When Sn3Mo2SSe9 in P3m1 is calculated with r2SCAN+rVV10, the atomic volume is 24 Å^3/atom.
When C18H16S2 in P21/c is calculated with SCC-DFTB+LJ (tight binding) (remark: doubtful), the hole conductivity effective mass (directional harmonic mean) is 5.536 m₀.
When TlGeTe3 in P21/m is calculated with PET-OMat-S (machine-learned potential) (remark: without LO-TO splitting), the highest-frequency Γ mode without LO–TO splitting is 124 cm^-1.
When Ga6AsP5 in C222 is calculated with PET-OMat-S (machine-learned potential), the atomic volume is 21 Å^3/atom.
Experiment gives Nb3Si (Pm-3m) a volume of 18.79 Å³/atom (diffraction). When Nb3Si in I-4 is calculated with r2SCAN+SOC, the atomic volume is 17 Å^3/atom.
We ran evGW0@r2SCAN on CO2 in P42/mnm and found that its theoretical minimum vertical band gap is 11.65 eV.
We ran DFT (PBEsol) on Hf2NbMo3 in R-3m (+2% (0001) biaxial strain, out-of-plane dimension fixed) and found that its average DOS within approximately ±0.2 eV of the Fermi level is 0.615 states/eV per atom, its strain energy is 18.42 meV/atom and its half-trace of the in-plane stress tensor (compression negative) is 8.317 GPa.
When VCu5 in Cmmm (in the unit cell of VIr5) is calculated with DFT (PBEsol), the net magnetic moment μ is 0.4 μB per atom.